DFT results

tetragonal perovskite PbTiO3, (100) plane strained biaxially by +1.2% by PET-OMat-S (machine-learned potential) → atomic volume 14.3 Å3/atom; vs measured: unstrained PbTiO3 (P4mm): volume 12.66 Å³/atom (90 K, diffraction)
WCo3 (space group Pm-3m) by PET-OMat-S (machine-learned potential) → atomic volume 11.6 Å3/atom; vs measured: WCo3 (P63/mmc): volume 11.69 Å³/atom (diffraction)